compound & symmetry & system & theory & computed energy gap [eV] & observed \\
\hline
InSb & - & +2.4% [001] uniaxial strain & PBE0 & 0.79 & unstrained InSb (zinc blende, F-43m): band gap 0.24 eV \\
cubic Ag₃Zn & Pm3̄m & - & HSE & 0.00 & - \\
trigonal In₂Ca₂Se₅ & P3̄m1 & - & GW (G0W0@r2SCAN) & 1.44 & - \\
tetragonal CuBaGe₃ & I4mm & - & HSE12 & 0.00 & - \\
rhombohedral InLaTe₂ & R3m & - & r²SCAN & 0.85 & - \\
trigonal Sr₃SSe₂ & P3̄m1 & +0.5% [11̄00] uniaxial strain & HISS & 3.50 & - \\
cubic ZnCu₄Mg & F4̄3m & - & HSE & 0.00 & - \\
tetragonal Au₄KRbP₂ & I4̄ & - & HSE & 1.15 & - \\
monoclinic V₂ZnO₆ & C2 & - & HSE & 4.11 & V2ZnO6 (C2/m): band gap 2.09 eV (powder, diffuse reflectance) \\
cubic Ga₃InAu₄Hf₄ & P4̄3m & - & mBJ & 0.60 & - \\
orthorhombic Cd₄SSe₂Te & Amm2 & - & LC-ωPBE & 5.84 & - \\
trigonal Sn₃HfSSe₇ & P3m1 & - & HSE06+D3(BJ) & 1.05 & - \\
orthorhombic HgCd₃SSe₃ & Amm2 & - & GW (G0W0@r2SCAN) & 0.92 & - \\
tetragonal Y₂MgSiN₄ & I4̄2m & - & HISS & 3.07 & - \\
rhombohedral BaCN₂ & R3̄m & - & GGA-PBEsol & 2.91 & - \\
monoclinic ThAg₂Rb₂O₄ & C2/m & - & r2SCAN+D4 & 2.54 & - \\
skippenite (Bi₂Se₂Te) & R3̄m & biaxially strained by +1.5% in the (0001) plane, cell otherwise fixed & DD-r2SCANH & 1.20 & unstrained Bi2Se2Te (alloy, R-3m): band gap 0.25 eV (ARPES at 10-80 K) \\
triclinic GaCdAgTe₃ & P1 & - & SOGGA & 0.00 & - \\
orthorhombic SnCaS₃ & Pnma & - & HISS & 1.80 & SnCaS3 (orthorhombic, Pnma): band gap 1.72 eV (film) \\
tetragonal SnCd₂GeP₄ & I4̄ & +3.6% isotropic strain within the (100) plane & LDA & 0.25 & - \\
tetragonal TaTi₃CN₃ & P4/mmm & - & HSE & 0.00 & - \\
Ta6AgSn & Pm-3 & - & HSE & 0.00 & - \\
monoclinic SnInTlHgI₄ & Cm & - & RS-DDH & 2.00 & - \\
rhombohedral Ga₃In₂P₃As₂ & R3m & +1.5% isotropic strain within the (112̄0) plane & HSE03 & 0.50 & - \\